DFT results

Task: estimate the r²SCAN+rVV10 result for Sc4Sn3 (I-43d).
Answer: formation energy from the elements -0.8 eV/atom

Q: What does the study of a defect (r²SCAN, against HSE06's band edges) give for sulfur at an interstitial site (S_i) in y-YDS?
A: The defect formation energy E_f (E_F at midgap, most favorable chemical potentials) is 3.33 eV and the interstitial formation energy at mid-gap (elemental reference) is 3.33 eV.

Q: What does r2SCAN give for fergusonite lanthanum orthoniobate (C2/c)?
A: The mean atomic volume is 14 Å3/atom.
Experimentally, LaNbO4 (C2/c) has a volume of 13.85 Å³/atom (diffraction).

Task: estimate the r²SCAN+rVV10 result for CoAl15Sb12As4 (R3m).
Answer: calculated density 4.24 g cm⁻³, energy above the lowest-energy combination of other phases 91 meV per atom, cohesive energy per atom 3.59 eV/atom and Fermi-level density of states 0.11 per eV per atom

Task: estimate the r²SCAN+rVV10 result for SrCu3As2 (P-3m1).
Answer: formation energy from the elements -0.4 eV/atom

Task: estimate the r²SCAN+rVV10 result for NiAl31Bi16P16 (C2).
Answer: bulk modulus B 66 GPa

Q: What does the study of a defect (r²SCAN, against HSE06's band edges) give for copper incorporated on the silicon sublattice (Cu_Si) in silicon(IV) oxide (SiO2) (Ibam)?
A: The defect formation energy E_f (E_F at midgap, most favorable chemical potentials) is 3.09 eV.

Task: estimate the r2SCAN result for a (0001)-oriented surface of D019 trititanium aluminide (remark: on (0001), next to Ti).
Answer: dissociation barrier of adsorbed H2O (r2SCAN) 0.08 eV and transition-state energy E_TS for dissociative adsorption of H2O (r²SCAN) -0.869 eV

Task: estimate the r²SCAN+rVV10 result for LaAsO3 (P21/m).
Answer: electron DOS mass 1.92 mₑ, density of states effective mass of holes m_dh 2.58 mₑ, minimum energy separation to the next conduction band for states near the CBM 0.78 eV, electron effective mass in the lightest direction 0.98 mₑ, effective electron mass m_n* in the direction of largest mass 2.02 mₑ and splitting between the spin-up and spin-down conduction band minima 0.00 eV

Q: What does r2SCAN give for Bi4In4O15(OH) (Pm) (no spin)?
A: The mean atomic volume is 13 Å3/atom.

Q: What does r2SCAN give for Fe47ZnGe16 (I4/mmm)?
A: The maximum on-site magnetic moment is 2.76 μ_B, the magnetization is 1.81 T, the magnitude of the spin polarization at the Fermi level is 1 % and the FM stabilisation energy against the most favourable competing order is 69 meV per magnetic atom.

Task: estimate the r2SCAN result for Zr2N (P-31m).
Answer: magnetization M 0.0 μB per atom